Simulation summary

| compound | symmetry | case | theory | cell volume per atom [Å³/atom] | experimental value |
|---|---|---|---|---|---|
| W2Se3S | Cm | +3% biaxial strain in the (100) plane | r2SCAN+rVV10 | 21 | - |
| Sn8C5Ge3 | Pm | at 10 GPa | PBEsol | 17 | - |
| rhombohedral ZnMgO2 | R3m | +2.4% biaxial strain in the (0001) plane | RPBE | 13 | - |
| trigonal PtK2C2 | P-3m1 | -2% biaxial strain in the (0001) plane | PBEsol | 23 | - |
| P | Cmce | - | PBEsol+D3 | 17 | volume 19.03 Å³/atom (293 K, diffraction) |
| trigonal SiC | P3m1 | -1.2% biaxial strain in the (10-10) plane | PBEsol | 10 | unstrained SiC (24-layer polytype, R3m): volume 10.37 Å³/atom (diffraction) |
| orthorhombic NiRuSi2 | Pmn21 | - | SevenNet-0 (machine-learned potential) | 13 | - |
| cubic BAs | F-43m | -2.4% biaxial strain in the (001) plane | PET-OMat-S (machine-learned potential) | 13 | unstrained BAs (F-43m): volume 13.63 Å³/atom (diffraction) |
| Zr3Co8Al | R3m | -1.2% uniaxial strain along [0001] | EAM (force field) | 14 | - |
| tetragonal TiZrN2 | P4/mmm | +0.5% biaxial strain in the (110) plane | PBEsol | 11 | - |
| trigonal GaIn2As2Sb | P3m1 | - | WC | 29 | - |
| MgZnAl4O8 | F-43m | - | rigid-ion Morse (force field) | 9 | - |
| luzonite AlGa3As4 | - | at 2 GPa | GFN1-xTB (tight binding) | 23 | - |
| trigonal Ni2Pt2CoSi4 | P3m1 | +1% uniaxial strain along [0001] | PBEsol | 14 | - |
| hexagonal AgZr5Sb3 | P63/mcm | - | SevenNet-l3i5 (machine-learned potential) | 22 | - |
| trigonal Zn5CdSTe5 | P3m1 | - | SevenNet-l3i5 (machine-learned potential) | 29 | - |